Calculated properties

Crystal & Space group & Case & Functional & Remark & Result & measured \\
\hline
K2ClBr & #166 & - & PBEsol & - & V/N 33 Å³ per atom & - \\
MgZnO2 & #156 & - & GW (G0W0@PBE) & - & theoretical min. direct gap 3.366 eV & MgZnO2 (alloy, P63mc): band gap = 4.5 eV (film) \\
Ge4SSe3 & #8 & - & r2SCAN+rVV10 & - & m_e* 0.25 m0 & - \\
AlNbBi2Cl2 & #10 & - & r2SCAN+rVV10 & - & N(E) within ~0.2 eV of E_F 0.635 states/eV per atom & - \\
PdPtTe2 & Pmmm & - & SCAN & - & theoretical energy band gap 0.0 eV & - \\
Mo2Se3Te & #156 & under uniaxial strain of -1.5% in the [11-20] direction & MACE-MPA-0+D3(BJ) (machine-learned potential) & without LO-TO splitting & highest Γ-point phonon frequency 332 cm^-1 & - \\
Nb4Hf2C3 & C2/m & - & r2SCAN & - & mean bond length between the Hf site and its 3 nearest neighbours 2.276 Å & - \\
SnSi3O8 & C2/m & -2% biaxial strain in the (010) plane & PBEsol & - & lowest zone-centre optic mode frequency (negative when imaginary) 165.8 cm^-1; ε_∞ (isotropic average) 3.733; long-wavelength refractive index n_∞ averaged over polarisation directions 1.932 & - \\
SnSeTe & - & sheet & PW91 & - & N(E) within ~0.2 eV of E_F 0.731 states/eV per atom & - \\
TlBiS2 & #166 & under uniaxial strain of -1.2% in the [11-20] direction & PW91 & - & theoretical energy band gap 0.3 eV & unstrained TlBiS2 (R-3m): band gap = 0.4 eV \\
Sc2SeTe2 & - & atomically thin sheet, +2.4% in-plane uniaxial strain perpendicular to the shortest lattice vector, other dimensions fixed & PBE & - & E_vac − E_CBM 4.7 eV & - \\
CoAg & P-6m2 & -1% biaxial strain in the (11-20) plane & EAM (force field) & - & V/N 14 Å³ per atom & - \\
cristobalite-like BPO4 & - & - & PBE+D3(BJ) & doubtful & m_h* (harmonic average over directions) 3.863 m0 & - \\
Mg2SnSiN4 & #39 & - & MACE-MPA-0 (machine-learned potential) & - & ΔE_f -0.7 eV atom⁻¹ & - \\
CsCl-type YCu & - & at 2 gigapascals & SCAN & - & N(E) within ~0.2 eV of E_F 0.534 states/eV per atom; ⟨v_F⟩ 6.461 10⁵ m/s & - \\
Cu2InGaO4 & #164 & - & r2SCAN & - & ΔE_f -1.4 eV atom⁻¹ & - \\
VMn & Pm-3m & -1% biaxial strain in the (001) plane & PET-OMat-S (machine-learned potential) & - & V/N 12 Å³ per atom & unstrained VMn (Pm-3m): volume = 12.19 Å³/atom (diffraction) \\
MoSi2-type Au2Al & #139 & - & PBEsol & - & V/N 16 Å³ per atom & - \\
Ba2Cd2BiAsF2 & #99 & +0.5% equibiaxial strain in (001) & PET-MAD-S 1.6+D3(BJ) (machine-learned potential) & - & V/N 25 Å³ per atom & - \\
HfZrO4 & #88 & ε = +1.6% along [001], all other strain components zero & PBE & - & m_e* 0.90 m0 & - \\
SrRuO3 & #140 & - & PBEsol & - & magnetic moment 0.3 μ_B/atom & SrRuO3 (orthorhombic perovskite, Pnma): saturation moment per atom = 0.32 μB (single crystal, magnetization) \\
LuCuNBr & #156 & at the lattice parameters of LuCuNI & HSE06 & - & theoretical min. direct gap 3.385 eV & - \\
Ta5CAs4 & #166 & at 3 gigapascals & PBEsol & - & mass per unit volume 12.87 g/cm3; average distance from each atom to its closest neighbor 2.497 Å; mean bond length between the As site and its 6 nearest neighbours 2.654 Å & - \\
TlAlF4 & I4/mcm & - & PET-MAD-S 1.6 (machine-learned potential) & - & ΔE_f -3.3 eV atom⁻¹ & - \\